Computed values

r2SCAN+SOC predicts that the (100) surface of Cu2GeS3 (Imm2) (3.7 Å film) has a calculated minimum direct energy gap of 1.053 eV. Experimentally, bulk Cu2GeS3 (Cc) has a band gap of 1.59 eV (exciton photoluminescence).

r2SCAN+rVV10 gives V₂Sn(100) surface (I4/mmm) (thickness t = 8.1 Å) (remark: doubtful: it includes the strain energy of another functional's geometry) a specific surface energy of 2.31 J m⁻².